We ran DFT-LDA on MgCoNiIn (F4̄3m) and found that its magnetization M is 0.00 μ_B/atom.

When Co₂Cu₃Pd₃ (Pmmn) (2/2 SL) is calculated with GGA-PBEsol, the magnetization M is 0.56 μ_B/atom.

We ran r2SCAN+rVV10 on CrHfCN (Pmma) (2 + 2 superlattice) and found that its magnetization M is 0.65 μ_B/atom.

When Co4CuAg (P4/mmm) (1 + 1 superlattice) is calculated with r²SCAN, the magnetization M is 1.18 μ_B/atom.

When La₂AlFeO₆ (Fm3̄m) (1/1 SL) is calculated with vdW-DF2, the magnetization M is 0.10 μ_B/atom.

We ran HISS on CoCu3 (I4/mmm) and found that its magnetization M is 0.48 μ_B/atom.

When MoWFe₂Pt₄ (P4/mmm) (1/1 SL) is calculated with GGA-PBEsol, the magnetization M is 0.82 μ_B/atom.

We ran GGA-PBEsol on FeNi₄ (I4/m) and found that its magnetization M is 1.02 μ_B/atom. In the lab, Fe0.2Ni0.8 (alloy, Fm-3m) shows a saturation moment per atom of 1.06 μB (magnetization below 5 K).

We ran DFT-LDA on AgNi (Cmmm) and found that its magnetization M is 0.18 μ_B/atom.

We ran SCAN+rVV10 on wolframite-type manganese molybdate (P2/c) (remark: not the ground state) and found that its magnetization M is 0.83 μ_B/atom.

When Co2Pt (Pnma) is calculated with SOGGA, the magnetization M is 1.29 μ_B/atom.

When Mn2Fe4SnSi (P4/mmm) (1 + 1 superlattice) is calculated with rMS-RPBEl, the magnetization M is 0.75 μ_B/atom.

We ran HSE on LuScMn₂Ru₂Si₂Ge₂ (P2) (2/2 SL) and found that its magnetization M is 0.61 μ_B/atom.

When FePtAuCu (I-4m2) is calculated with r²SCAN, the magnetization M is 0.94 μ_B/atom.

When Pu₂Ir₃Rh₃B₄ (P6/mmm) (1/1 SL) is calculated with HISS (remark: doubtful: differences from other cells or methods may come from unequal k-meshes, smearings or other settings), the magnetization M is 0.97 μ_B/atom.

We ran PBEsol+SOC on Co₄PdPtNi₆ (P3m1) (1/1 SL) and found that its magnetization M is 0.95 μ_B/atom.

When Nb2Fe3Pt3 (Pmmm) is calculated with v2-sregTM, the magnetization M is 0.46 μ_B/atom.

When Pt₂Pd₂Fe₃Co₃ (Pmn2₁) (2/2 SL) is calculated with GGA-PBEsol, the magnetization M is 1.47 μ_B/atom.

When a sheet of CrSCl (two layers, parallel, Cl over Cr) is calculated with LDA (VWN), the magnetization M is 1.00 μ_B/atom.

We ran SOGGA11 on Zr₂Sc₂Co₃Ga (P4mm) (2/2 SL) and found that its magnetization M is 0.23 μ_B/atom.

When Nb₄Mn₃Fe (Pmmm) is calculated with r²SCAN, the magnetization M is 0.15 μ_B/atom.

We ran HSE on Eu2HFCl2 (P21/m) (2 + 2 superlattice) and found that its magnetization M is 2.33 μ_B/atom.

When Li₂Au₂Ni (Pmmn) (2/2 SL) is calculated with DFT-LDA (remark: doubtful), the magnetization M is 0.00 μ_B/atom.

When CrMnAsP (P21) (2 + 2 superlattice) is calculated with r²SCAN, the magnetization M is 0.76 μ_B/atom.

We ran r²SCAN on TaNbRu2Co2Al2 (P-4m2) (1 + 1 superlattice) and found that its magnetization M is 0.25 μ_B/atom.

We ran r²SCAN on TaFe₄Zn (F4̄3m) and found that its magnetization M is 1.20 μ_B/atom.

We ran GGA-PBEsol on Sr₂FeCuO₄ (C2/m) (2/2 SL) (remark: not the ground state) and found that its magnetization M is 0.38 μ_B/atom.

When TaCo (Pm3̄m) is calculated with MS-PBEl (remark: not the ground state), the magnetization M is 0.91 μ_B/atom.

When MnRh₅ (Cmmm) is calculated with GGA-PBEsol, the magnetization M is 0.31 μ_B/atom.

We ran r²SCAN on Ni₃Pd₃Cd₂ (P3̄m1) (2/2 SL) and found that its magnetization M is 0.28 μ_B/atom.

When NaCuMnSe₂ (P3m1) is calculated with PBEsol0, the magnetization M is 1.00 μ_B/atom.

We ran r²SCAN on Li₂MnBr₂Cl₂ (Pmm2) (2/2 SL) and found that its magnetization M is 0.71 μ_B/atom.